First-principles data

DFT-r2SCAN run on Zr2Mo2CN3 (Imm2), +1% uniaxial strain along [010], other dimensions held finished: mean nearest-neighbour distance = 2.198 Å, shortest C–X distance (X in the first shell) = 2.124 Å, longest C–neighbour distance in the first coordination sphere = 2.356 Å
DFT-HSE06 run on ordered RbAu₃Sn₀.₅Si₀.₅ (R3m) (remark: doubtful: the gap is so narrow that the bands may be crossed or inverted) finished: calculated band-gap energy = 0.14 eV
MACE-MPA-0 (machine-learned potential) run on β-Li₃TaO₄ finished: atomic volume = 9.7 Å^3/atom; vs experimental value: volume 9.43 Å³/atom (293 K, diffraction)
WC run on B1 TaC, +1.6% equibiaxial strain in (001) finished: electronic DOS in a window of about ±0.2 eV centered on the Fermi energy = 0.322 states/eV per atom, average vF = 9.383 10⁵ m/s
DFT-PBEsol run on CdHg3Zn4Te8 (P3m1) (remark: without LO-TO splitting) finished: maximum zone-center phonon frequency (no LO-TO splitting) = 189 1/cm
rev-vdW-DF2 run on ordered In₀.₃₇₅Ga₀.₆₂₅Se₀.₆₂₅S₀.₃₇₅ (P3m1), +0.75% equibiaxial strain in (0001) finished: atomic volume = 25.7 Å^3/atom
TPSS run on Pb2MgSn2Te5 (R-3m) finished: harmonic average of the effective mass of holes over crystal directions = 0.128 m_0
r2SCAN+rVV10 run on C₄H₄O₂ (P2₁), +3% biaxial strain parallel to (001), zero out-of-plane strain finished: calculated band-gap energy = 4.01 eV
r2SCAN-L run on PtC (R3̄m), at the lattice parameters of PtB finished: electronic DOS in a window of about ±0.2 eV centered on the Fermi energy = 0.396 states/eV per atom, average vF = 5.315 10⁵ m/s
DFT-PBEsol run on RbSO₄F (P1̄) finished: E_f = -1.41 eV per atom
PBEsol+DMFT run on MnFeCo₆ (Cmmm) finished: calculated band-gap energy = 0.00 eV
HSEsol run on Hf₂ZrSn₂Te₁₀ (P3̄m1) finished: calculated band-gap energy = 0.00 eV
HSEsol run on TlHBr₂ (I4/mcm), +3% shear deformation between [110] and [001] finished: calculated band-gap energy = 3.31 eV
DFT (LDA) run on In4Al2N3As3 (P3m1), at 6 GPa finished: electronic DOS in a window of about ±0.4 eV centered on the Fermi energy = 0.124 states/eV per atom
DFT-PBEsol run on YS (P6₃/mmc), wurtzite input cell finished: E_f = -1.89 eV per atom
SOGGA run on imiterite (Ag₂HgS₂) finished: atomic volume = 19.3 Å^3/atom; vs experimental value: volume 20.34 Å³/atom (diffraction)
DFT-r2SCAN run on Al₅GaPN₂Sb₃ (Cm) finished: electronic DOS in a window of about ±0.4 eV centered on the Fermi energy = 0.090 states/eV per atom
PET-OMat-S (machine-learned potential) run on Sr₂CuZn₂Sb₃ (P6₃/mmc), P = 0.5 GPa finished: atomic volume = 27.0 Å^3/atom
SevenNet-l3i5 (machine-learned potential) run on NbCoSi (F4̄3m) (remark: without LO-TO splitting) finished: maximum zone-center phonon frequency (no LO-TO splitting) = 290 1/cm
mBEEF run on BaSc₂Te₄O₁₂ (P1̄), uniaxial strain ∥ [100]: -3.6%, transverse dimensions constant finished: calculated band-gap energy = 3.87 eV
RPA@r2SCAN run on ZnSe (P6₃/mmc) finished: E_f = -0.60 eV per atom; vs experimental value: ZnSe (F-43m): formation enthalpy -0.8447 eV/atom (298 K)
PET-MAD-S 1.6 (machine-learned potential) run on Ag₂CdSiS₃Te (Cm), +2.4% biaxial strain parallel to (001), zero out-of-plane strain finished: strain energy per atom = 8.806 meV/atom, average in-plane stress (tensile positive) = 2.337 GPa
DFT-PBEsol run on InGeP (P6₃mc) finished: electronic DOS in a window of about ±0.2 eV centered on the Fermi energy = 0.386 states/eV per atom
DFT-r2SCAN run on In₂Ga₂Al₃Sb₇ (R3m) finished: atomic volume = 30.9 Å^3/atom
DFT (LDA) run on La2Cu2PbSn (P-6m2), +0.8% biaxial strain in the (0001) plane finished: electronic DOS in a window of about ±0.2 eV centered on the Fermi energy = 0.308 states/eV per atom, strain energy per atom = 1.420 meV/atom, average in-plane stress (tensile positive) = 1.126 GPa
MS-B86bl run on CrCdO₆I (P3̄1m) (remark: doubtful) finished: electronic DOS in a window of about ±0.4 eV centered on the Fermi energy = 0.418 states/eV per atom, near-EF spin polarization = 64.75 %
GW (G0W0 from r2SCAN) run on Pb₃MgSe₄ (I4/mmm) finished: calculated band-gap energy = 1.01 eV
DFT-HSE06 run on β-CoB₄O₇, ferromagnetic finished: calculated band-gap energy = 5.02 eV
EAM (force field) run on Ti₄FePd₃ (P4/mmm) finished: atomic volume = 16.0 Å^3/atom
DFT-PBEsol run on Co₄Ag₃Al (Cm) finished: E_f = 0.10 eV per atom
DFT-r2SCAN run on KAg₂PCl₆ (R3), +3% biaxial strain parallel to (0001), zero out-of-plane strain finished: calculated band-gap energy = 2.91 eV
HSE03 run on TaNb5C3Se6 (Cm) finished: electronic DOS in a window of about ±0.4 eV centered on the Fermi energy = 0.210 states/eV per atom